First-principles data

As measured, LiInSi2O6 (C2/c) has a volume of 11.19 Å³/atom (diffraction). LiInSi2O6 pyroxene was studied in r2SCAN, where its average volume per atom equals 11 Å^3/atom.
Within Meep, on r²SCAN+rVV10 with the gap of HSE06, BaB4S7 (Pmn21) is found to have a metalens zone efficiency at 532 nm of 62.6 %.
As measured, AlN (P63mc) has a volume of 10.43 Å³/atom (diffraction). cubic AlN (F-43m) was studied in r2SCAN, where its average volume per atom equals 10 Å^3/atom.
In the lab, CsZr0.5W1.5O6 (alloy, Fd-3m) shows a band gap of 3.5 eV (diffuse reflectance). monoclinic Cs2ZrW3O12 (C2) was studied in HSE06, where its theoretical band gap equals 4.4 eV.